Computed values

ordered CdS0.75Se0.25 (Cm, #8), under an applied pressure of 4 GPa by PBE => cell parameter a 15.33 angstrom, lattice constant b 4.152 angstrom, lattice parameter c 7.186 angstrom, calculated density 5.135 g/cm³, average distance from each atom to its closest neighbor 2.527 angstrom, d_min(Se–first shell) 2.598 angstrom
HfSnGe2O8 (I-4m2) by r2SCAN (remark: doubtful: it includes the strain energy of another functional's geometry) => E_f -2.29 eV atom⁻¹
InNbP2I2 (P2/m), at 3 GPa by PBE+D3(BJ) => V/N 24.1 Å³ per atom
Mo2Ti5C3N4 (Cm, #8), (001) in-plane biaxial strain of +3% by PBEsol => density of electronic states g(E) within roughly 0.4 eV on either side of the Fermi level 0.437 states/eV per atom, mean in-plane stress σ∥ (positive = tensile) 15.41 GPa
SnMgSeTe (P-6m2, #187), under an applied pressure of 1 GPa by rev-vdW-DF2 => V/N 34.7 Å³ per atom
In2O3 (R-3, #148), shear strain of +3.6% between the [0001] and [11-20] directions by r2SCAN => energy relative to the unstrained structure 2.774 meV per atom, stress in shear 1.827 GPa
La2O2Te (I4/mmm, #139) by GW (G₀W₀@PBEsol) => calculated bandgap 3.13 eV
ideal beta-cristobalite GeO2 (Fd-3m) by HSE06@PBE => calculated smallest direct gap 4.750 eV [observed: GeO2 (rutile, P42/mnm): optical gap = 5.35 eV (direct-allowed transition)]
half-Heusler ZnLiAs (F-43m, #216) by HSE06@PBE => calculated bandgap 1.55 eV [observed: band gap = 1.51 eV (300 K, optical absorption edge)]
WHf (R-3m, #166) by MS2 (remark: doubtful: it includes the strain energy of another functional's geometry) => energy relative to the P4/mmm phase 90.73 meV per atom
TaTiSi2 (Pmmm, #47) by PW91 => V/N 15.3 Å³ per atom
NbWMo2S8 (Pmm2) by GFN1-xTB (tight binding) (remark: without LO-TO splitting) => highest phonon wavenumber at q = 0 (without LO–TO splitting) 426 1/cm